First-principles data

DFT-PBEsol run on GeSi2 (space group I41/amd), at 1 GPa (remark: doubtful: two programs disagree under PBEsol) finished: c-axis phonon thermal conductivity κ_ph at T = 300 K = 45.32 W/(m·K)
DFT-PBEsol run on GeSi5 (space group P3m1) (remark: doubtful: two programs disagree under PBEsol) finished: c-axis phonon thermal conductivity κ_ph at T = 300 K = 45.77 W/(m·K)
DFT-r2SCAN run on CdAl2GeN4 (space group I-42m) (remark: doubtful: two programs disagree under PBEsol) finished: c-axis phonon thermal conductivity κ_ph at T = 300 K = 49.16 W/(m·K)
DFT-PBEsol run on Ga5As2Sb3 (space group R3m) (remark: doubtful) finished: c-axis phonon thermal conductivity κ_ph at T = 300 K = 13.40 W/(m·K)
r²SCAN+D3(BJ) run on aluminum monotelluride (space group R-3m), started as R-3m (remark: doubtful: two programs disagree under rev-vdW-DF2) finished: c-axis phonon thermal conductivity κ_ph at T = 300 K = 1.438 W/(m·K)
DFT-r2SCAN run on BaMgSbF (space group P4/nmm) (remark: doubtful) finished: c-axis phonon thermal conductivity κ_ph at T = 300 K = 2.624 W/(m·K)
DFT-PBEsol run on InAlAsBi (space group P-4m2) (remark: doubtful: two programs disagree under PBEsol) finished: c-axis phonon thermal conductivity κ_ph at T = 300 K = 2.232 W/(m·K)
DFT-r2SCAN run on SnSi13 (space group R3m) (remark: doubtful) finished: c-axis phonon thermal conductivity κ_ph at T = 300 K = 24.75 W/(m·K)
DFT-PBEsol run on Ga2Al5As5Sb2 (space group R3m) (remark: doubtful) finished: c-axis phonon thermal conductivity κ_ph at T = 300 K = 12.76 W/(m·K)
DFT-PBEsol run on ZnSiN2 (space group R-3m), at 2 GPa (remark: doubtful) finished: c-axis phonon thermal conductivity κ_ph at T = 300 K = 6.279 W/(m·K)
DFT-PBEsol run on ordered InP0.8As0.2 (space group R3m) (remark: doubtful) finished: c-axis phonon thermal conductivity κ_ph at T = 300 K = 25.44 W/(m·K)
DFT-PBEsol run on ordered Mg0.25Cd0.75Te (space group P3m1) (remark: doubtful) finished: c-axis phonon thermal conductivity κ_ph at T = 300 K = 3.752 W/(m·K)
DFT-r2SCAN run on ordered Mg0.5Zn0.5O (space group P4/nmm) (remark: doubtful: two programs disagree under PBEsol) finished: c-axis phonon thermal conductivity κ_ph at T = 300 K = 11.88 W/(m·K)
DFT-r2SCAN run on ZrSiC2 (space group P3m1), at 7.5 GPa (remark: doubtful: two programs disagree under PBEsol) finished: c-axis phonon thermal conductivity κ_ph at T = 300 K = 26.76 W/(m·K)
DFT-r2SCAN run on InBN2 (space group P-4m2) (remark: doubtful: two programs disagree under PBEsol) finished: c-axis phonon thermal conductivity κ_ph at T = 300 K = 22.80 W/(m·K)
DFT-PBEsol run on Tl2AsBi (space group I-42d) (remark: doubtful: two programs disagree under PBEsol; metallic, and in good metals electrons carry most of the heat; the lattice part leaves out scattering by electrons, so may be too high) finished: c-axis phonon thermal conductivity κ_ph at T = 300 K = 0.429 W/(m·K)
DFT-PBEsol run on GeSi5C6 (space group P-4m2) (remark: doubtful) finished: c-axis phonon thermal conductivity κ_ph at T = 300 K = 105.7 W/(m·K)
DFT-PBEsol run on CuTl3As2Se2 (space group P-4m2) (remark: doubtful) finished: c-axis phonon thermal conductivity κ_ph at T = 300 K = 2.645 W/(m·K)
DFT-r2SCAN run on GeTiO3 (space group R-3) (remark: doubtful) finished: c-axis phonon thermal conductivity κ_ph at T = 300 K = 1.805 W/(m·K)
DFT-PBEsol run on In5P2As2Sb (space group R3m) (remark: doubtful) finished: c-axis phonon thermal conductivity κ_ph at T = 300 K = 7.601 W/(m·K)
DFT-PBEsol run on Y2PbSnO6 (space group R-3) (remark: doubtful) finished: c-axis phonon thermal conductivity κ_ph at T = 300 K = 3.253 W/(m·K)
DFT-PBEsol run on Mg2CdO3 (space group P-3m1), at 4 GPa (remark: doubtful) finished: c-axis phonon thermal conductivity κ_ph at T = 300 K = 8.723 W/(m·K)
DFT-PBEsol run on ordered Sn0.5Ge0.5Se2 (space group I-4) (remark: doubtful) finished: c-axis phonon thermal conductivity κ_ph at T = 300 K = 1.245 W/(m·K)
rVV10 run on 2H β-gallium selenide (remark: doubtful) finished: c-axis phonon thermal conductivity κ_ph at T = 300 K = 1.709 W/(m·K) [observed: GaSe (P-6m2): thermal conductivity 2 W/(m K) (single crystal, along c, 300 K, read from curves of Guseinov & Rasulov 1966)]